bare Ru(0001), tricarbonyl(trimethylenemethane)ruthenium adsorbed on a full inhibitor layer of benzenethiol (bound by PhSH → C6H5* + S* + ½ H2; 1.9 per nm²), 1.57 nm² cell by r2SCAN+rVV10 (remark: not checked against measurements; it binds more strongly between the inhibitors) → molecular adsorption energy (negative if bound) -0.64 eV
amorphous In-Ga-Zn oxide (In:Ga:Zn = 5:1:6), In atom (bonded to 6 O at 2.05 to 2.43 Å), defect-free, quenched sample 2 by r2SCAN with semicore states (remark: such values missed their lab check, which had only other elements; a learned potential made the glass) → ¹¹⁵In quadrupolar coupling constant C_Q -253 MHz
Ta(CH3NCH2)(N(CH3)2)4 adsorbed on N-terminated ε-TaN(10-11) by rev-vdW-DF2 (remark: some starts fell apart, so it may be short-lived) → Bader charge on the adsorbate (net) -0.55 e, work-function difference between the surface with and without the adsorbate, one adsorbate per 1.96 nm² -1.00 eV, upper end of the adsorbate's harmonic vibrational spectrum 3086 cm-1
CsCl-type RuHf by r2SCAN → length of lattice vector a 3.230 Å; vs observed: a = 3.233 Å (diffraction)
H/Si(111) (1 ML, one H on each top Si), surface Si atom (bonded to 3 Si, and to O of the adsorbate; level with the adsorbate-free surface's top heavy atom) beside reacted hexafluoroacetylacetone (enol) (turned into C5H3F6O2 (with H from the slab, on Si)), coverage 0.87 per nm² by r2SCAN ΔSCF on r2SCAN+rVV10 geometries (remark: its lab check passed, but had no case like this; other products may be lower) → silicon 2p3/2 ionisation energy referred to the adsorbate-free surface's vacuum level after calibration against a single measured line 104.94 eV, Si 2p3/2 binding energy shift relative to the substrate peak 0.95 eV, initial-state contribution to the Si 2p3/2 core-level shift relative to the substrate peak 0.64 eV, final-state contribution to the Si 2p3/2 core-level shift relative to the substrate peak 0.31 eV
Cu2O(100) model of the Cu native oxide, with 5.6 bridging OH sites per nm², reaction O-H* + MoO2Br2 → O-MoOBr2(OH)*, 1.43 nm² cell, gas at 10 Pa by transition-state theory on rev-vdW-DF2//r2SCAN+rVV10 (remark: this method missed its lab check on sticking probabilities; an electron probably moves on adsorption; its electronic state is in doubt; with estimated vibrations) → log10(k/s⁻¹) from the adsorbed state at 250 °C 3.4
amorphous InGaZnO4 cooled from the melt at 3 K/ps, Zn atom (neighbours O at 1.93, 1.98 and 1.99 Å; nearest metal Ga at 2.99 Å; 2.12 Å from the defect) at an O vacancy (charge +1; the missing O was bonded to 1 In, 1 Ga and 2 Zn; nearest metals Ga at 1.8 Å, Zn at 2.1 Å, Zn at 2.5 Å, In at 2.6 Å and Ga at 3.5 Å) by LAK on r2SCAN geometries (remark: a learned potential made the glass; it may ionize in a larger cell; this form is never the stable one in HSE06) → spin-up minus spin-down s-electron count in the atomic PAW sphere 0.037 electrons, n_p↑ − n_p↓ within the atomic PAW sphere 0.038 electrons, net spin of d character in the atom's projector augmented-wave sphere 0.010 electrons
reaction Mo(Cp)* → Mo(cyclo[CCHCHCHCH])* + H* on Mo(321) by rev-vdW-DF2 → C-H separation at the saddle point for the dissociating bond 1.61 Å, absolute value of the transition-state imaginary frequency, frozen slab 1035 cm-1, transition-state net Bader charge of the adsorbate -1.32 e, zero-point energy correction to the forward activation energy -0.15 eV
PtF* on Si-terminated PtSi(011) (setting with b < a < c) by rev-vdW-DF2 (remark: some starts fell apart, so it may be short-lived) → Bader charge on the adsorbate (net) -0.98 e, work-function difference between the surface with and without the adsorbate, one adsorbate per 1.58 nm² 0.60 eV, upper end of the adsorbate's harmonic vibrational spectrum 548 cm-1
sixth transition state in the aqueous cleavage of the Si-N bond of Si(NH2)3-NHSiH3 (a cluster model of silicon nitride) by water (helped by NH4⁺), 3 further explicit waters, etchant at 1 mol/L, associative path; at this point: Si-N breaks by B3LYP-D4/C-PCM → Si(central)–N(leaving) bond length 2.499 Å, magnitude of the imaginary wavenumber 126 cm-1
Ti_Zn at the 180° domain wall parallel to (21-30) in hexagonal wurtzite ZnO, an IDB* with a kink every 2½ cells, whose step moves those kinks, charge +2, one defect per 89 Å² of wall by r2SCAN+rVV10 (remark: not checked against measurements; uncorrected for its images' field, which can attract the wall) → binding energy between defect and domain wall, E_b > 0 for attraction 0.142 eV, absolute energy difference between the two domains 0.000 eV
SiHCl3 adsorbed on Co(0001) by detailed balance with unit sticking on optB88-vdW//rev-vdW-DF2 (remark: the same calculation in rev-vdW-DF2 missed its lab check on binding energies; some starts fell apart, so it may be short-lived) → base-10 logarithm of the desorption rate constant in s⁻¹ at 200 °C 10.8, base-10 logarithm of the desorption rate constant in s⁻¹ at 300 °C 11.6, base-10 logarithm of the desorption rate constant in s⁻¹ at 400 °C 12.1
amorphous Si3N4 with 4.3 NH2 and 4.3 NH per nm², inhibitor layer of ethanethiol (bound by EtSH + NH2* → C2H5S* + NH3), 1.16 nm² cell by optB88-vdW//r2SCAN+rVV10 (remark: r2SCAN+rVV10 missed its lab check on layers' densities and losses; one patch of a glass that a learned potential made; the slab has a lower form; this layer may not form) → areal density at saturation (limit: no sites left, or further molecules bound more than 0.6 eV less strongly than the first) 3.4 molecules per nm²
Si–O bond cleavage in Si(OSiH3)2F-OSiH3 (SiO2 cluster model) by HF with H3PO4 in aqueous solution, 3 further explicit waters, etchant at 1 mol/L, its parts already together, associative path by LC-ωPBE-D3(BJ)/SMD//B3LYP-D4 (remark: this method missed its lab check; in ωB97M-V/SMD it lies below a neighboring minimum, so is no barrier from that side) → Gibbs free energy of the second transition state (H transfer) relative to the separated reactants at 25 °C 45.2 kJ mol⁻¹
cerium-doped Hf0.5Zr0.5O2 in the polar Pca2_1 phase, Ce on 6.25% of cation sites, (001) film at -1% biaxial strain, one quasi-random Hf15Zr15Ce2O64 cell by PBEsol (remark: not checked against measurements) → unit-cell dimension a 5.208 Å, unit-cell parameter b 5.011 Å, unit-cell dimension along the c axis 5.120 Å
gas-phase silylation Rh(cod)Cp + SiH4 → Rh(SiH3)(cod) + CpH, cod: 1,5-cyclooctadiene by ωB97X-D3(BJ) → r_Rh–Si (new bond in product 1) 2.33 Å, first-product Mayer bond order for the newly created Rh–Si bond 0.93, Hirshfeld charge of Rh in the first product 0.24 e, new H–C bond length in the second product 1.11 Å, H-C Mayer BO (bond formed, product 2) 0.92
a-Ga-Zn-O (cation ratio Ga:Zn = 2:1), Ga atom (bonded to 4 O; 3.77 Å from the defect) at interstitial H (charge -1; as H on metal; nearest metals Zn at 1.6 Å, Zn at 1.7 Å, Zn at 2.4 Å, Zn at 2.8 Å and Ga at 3.5 Å) by HSE06 on r2SCAN geometries (remark: such values missed their lab check; a learned potential made the glass; usually not the lowest form at this charge; includes a lasting rearrangement of the glass) → gallium-71 quadrupolar coupling C_Q 23.1 MHz
amorphous SiO2 with 4.1 OH per nm², reaction [C2H3O2]* + Ru(acac)3 → acac* + [C2H3O2]Ru(acac)2 (Ru(acac)3 = tris(acetylacetonato)ruthenium) at a full inhibitor layer of acetic acid (bound by AcOH + OH* → C2H3O2* + H2O; 3.4 per nm²), 1.45 nm² cell by HSE06-D3(BJ)//r2SCAN+rVV10 (remark: not checked against measurements; from a constrained structure, not a true saddle; one patch of a glass that a learned potential made; the slab has a lower form) → saddle-point energy relative to the isolated reactants 1.31 eV
amorphous Si2N2O, reaction Si-O + HBr → Si-Br + H-O of one molecule with one Si-O bond, at one 1.6 Å bond picked as typical, with the attacked Si bonded to 3 O and 1 N, and the leaving O to 2 Si at an angle of 145° to the bond by r2SCAN+rVV10 (remark: this method missed its lab check on reaction energies; a learned potential made the glass; other bonds change too; the attacked bond doesn't fully break) → reaction energy ΔE referenced to the isolated molecule and the bare glass, negative if favorable 2.34 eV
Ni incorporated at one Si lattice site in the surface plane of CoSi(100) with mixed Co–Si termination by r2SCAN+rVV10 on rescaled rev-vdW-DF2 geometries (remark: the same calculation in rev-vdW-DF2 missed its lab check on pure metals; the slab may have a lower magnetic state; magnetic, but relaxed without spin) → impurity segregation energy, E(this site) − E(same site type 4.4 Å deep) 0.19 eV
a-In–Ga–Zn–O with cation ratio In:Ga:Zn = 1:3:2, Ga atom (bonded to 5 O at 1.82 to 2.21 Å), defect-free, quenched sample 4 by r2SCAN with semicore states (remark: such values missed their lab check; a learned potential made the glass) → gallium-71 quadrupolar coupling C_Q 27.4 MHz
InRh2La2 (space group P4/mbm), r2SCAN structure by r2SCAN + Boltzmann transport with a constant relaxation time (remark: this method missed its lab check on Hall coefficients for a constant mean free path) → ordinary low-field Hall coefficient R_H for B ∥ a at 295 K (negative for electrons) -6.74 ×10⁻¹⁰ m³/C, ordinary Hall resistivity per unit field ρ_H/B at 295 K for weak B along c (negative for electron-like conduction) -18.7 ×10⁻¹⁰ m³/C, low-field ordinary Hall constant at 295 K, averaged over field directions (positive if hole-like) -10.7 ×10⁻¹⁰ m³/C
B-doped wurtzite Al0.75Sc0.25N with B on 2.08% of cation sites, stress-free, one quasi-random Al35Sc12BN48 cell, uniform polarization reversal through the layered hexagonal structure by LDA (remark: the same calculation in r2SCAN+rVV10 missed its lab check; real films switch at far lower fields) → forward intrinsic coercive field (maximum-slope estimate from the switching path) 13.6 MV/cm, intrinsic E_c from the steepest slope of the path (backward) 13.4 MV/cm
gaseous WO2(OH)2, name: dihydroxodioxotungsten by ωB97M-V//ωB97X-D3(BJ) → O 2p component of the MO emptied upon vertical ionization 98 %, RMS radius of the vertically ionized orbital 1.6 Å